First-principles data

compound	space group	case	functional	remark	result	measured
Mg-Ga compound Mg$_7$Ga	Fm$\bar{3}$m	-	PET-MAD-S 1.6 (machine-learned potential)	-	formation energy -0.02 eV/atom	-
Ta2NbWSe6	R3	-	DFT-LDA	doubtful: it includes the strain energy of another functional's geometry	formation energy -0.53 eV/atom	-
gold iridium selenide AuIrSe$_2$	R$\bar{3}$m	-	r2SCAN meta-GGA	-	volume 22.3 Å³/atom	-
rubidium lead iodide Rb$_2$PbI$_4$	C2/m	-	r2SCAN meta-GGA	-	volume 46.1 Å³/atom	-
Li9NTe3	Pm-3m	-	AM05	-	volume 17.2 Å³/atom	-
B$_3$N$_2$P	I$\bar{4}$m2	-	PET-MAD-S 1.6 (machine-learned potential)	-	volume 7.6 Å³/atom	-
tungsten aluminum oxide WAlO$_4$	C2/m	-	DFT (PBEsol)	-	bulk modulus 256 GPa	-
Zr2TiCu	P4/mmm	+3% biaxial strain in the (100) plane	TASK	-	density of states within about 0.2 eV of the Fermi level 0.693 states/eV per atom; mean Fermi velocity 2.942 10⁵ m/s	-
La-Rh-Zn compound La$_2$Rh$_3$Zn	R$\bar{3}$m	-	HSE06 hybrid DFT	-	density of states within about 0.2 eV of the Fermi level 0.368 states/eV per atom	-
Mg-Mo-Au compound MgMoAu$_2$	P4/mmm	-	r2SCAN meta-GGA	-	mean Fermi velocity 5.716 10⁵ m/s	-
Al$_3$AsSb$_2$	P3m1	at 0.5 GPa	r2SCAN0	-	calculated smallest direct gap 1.924 eV	-
LuScSe$_2$O$_6$F$_2$	Pm	-	DFT (PBEsol)	-	electron effective mass 2.11 m_e	-
magnesium tin selenide MgSn$_3$Se$_4$	Cmmm	-	r2SCAN meta-GGA	-	formation energy -0.63 eV/atom	-
In2GaPSb2	P3m1	-	r2SCAN meta-GGA	without LO-TO splitting	highest zone-center phonon 314 cm-1	-
cobalt hafnium silicide Co$_2$HfSi$_2$	I4/mmm	at 2 GPa	DFT (PBEsol)	-	lattice constant a 3.677 Å; lattice constant c 9.494 Å; density 9.121 g/cm³; mean distance to the nearest neighbour 2.335 Å; shortest distance from Co to its first shell of neighbours 2.208 Å; longest distance from Co to its first shell of neighbours 2.208 Å	-
Na2SrPbI6	R3	-	MACE-MPA-0 (machine-learned potential)	-	shear modulus (Hill average) 5.84 GPa; Young's modulus (Hill average) 15.48 GPa; elastic constant C11 21.21 GPa; elastic constant C12 10.93 GPa; elastic constant C13 11.53 GPa; elastic constant C33 22.66 GPa	-
CdZnSeTe	I2$_1$2$_1$2$_1$	at 4 GPa	DD-r2SCANH	-	calculated band gap 2.05 eV	-
yttrium aluminum chloride YAlCl$_6$	C2	-	optB88-vdW	-	calculated band gap 4.28 eV	-
Ge$_2$N$_2$O	Cmc2$_1$	-	r2SCAN meta-GGA	-	lattice constant a 9.330 Å; lattice constant b 5.775 Å; lattice constant c 5.124 Å; density 4.554 g/cm³; mean distance to the nearest neighbour 1.784 Å; shortest distance from O to its first shell of neighbours 1.758 Å	a = 9.312, b = 5.755, c = 5.105 Å (time-of-flight neutron diffraction, on the paper's own axes)
Sr3CaMg6Ga2	R3m	-	r2SCAN meta-GGA	-	density of states within about 0.4 eV of the Fermi level 0.617 states/eV per atom; highest zone-centre vibration of the computed cell 280.1 cm⁻¹; energy of mixing from Ca2Mg3Ga and Sr2Mg3Ga in the R-3m structure 3.150 meV/atom	-
Mg$_6$NPBi$_2$	Fm$\bar{3}$m	-	HSE06 hybrid DFT	-	formation energy -0.54 eV/atom	-
PbSi4O9	C2	-	DFT (PBEsol)	-	volume 11.1 Å³/atom	-
cadmium indium aluminum oxide Cd$_2$In$_3$AlO$_8$	R$\bar{3}$m	-	r2SCAN meta-GGA	-	formation energy -1.92 eV/atom	-
Cd2Pb2SSe2Te	Amm2	-	PBEsol+D3	doubtful: it includes the strain energy of another functional's geometry	formation energy -0.34 eV/atom	-
Sn$_2$TiS$_2$Se$_4$	P$\bar{3}$m1	-	DFT-LDA	doubtful: the gap is so narrow that the bands may be crossed or inverted	calculated band gap 0.10 eV	-
Y2Ag2TeSSe2	Cm	-	r2SCAN meta-GGA	-	hole mass (harmonic mean over directions) 0.444 m_e; highest zone-centre vibration of the computed cell 260.0 cm⁻¹; energy of mixing from YAgSSe and YAgTeSe in the Cmm2 structure 7.212 meV/atom	-
lithium potassium iodide Li$_2$KI$_3$	P$\bar{4}$m2	at 4 GPa	r2SCAN meta-GGA	-	lowest optical phonon at the zone centre (negative if imaginary) 30.15 cm⁻¹; mean electronic relative permittivity 3.379; long-wavelength refractive index (mean over directions) 1.838; birefringence (extraordinary less ordinary index) 0.015	-
Cr-Rh-Cu-Ga compound CrRh$_4$CuGa$_2$	P4/mmm	at 5 GPa	DFT (PBEsol)	-	density of states within about 0.4 eV of the Fermi level 0.649 states/eV per atom; highest zone-centre vibration of the computed cell 282.5 cm⁻¹; largest spin moment on one atom 2.291 μB	-
Nb6Cr	C2/m	-0.5% uniaxial strain along [100]	DFT (PBEsol)	-	lowest optical phonon at the zone centre (negative if imaginary) 97.28 cm⁻¹	-
BaZnSi2N4	I-4	-	r2SCAN meta-GGA	-	electron effective mass 0.32 m_e	-
Ga$_3$AlPAs$_3$	Pmm2	+1.5% biaxial strain in the (001) plane	DFT-LDA	-	calculated band gap 0.88 eV	-
HfPtPdCu	I-4m2	-	r2SCAN meta-GGA	without LO-TO splitting	highest zone-center phonon 184 cm-1	-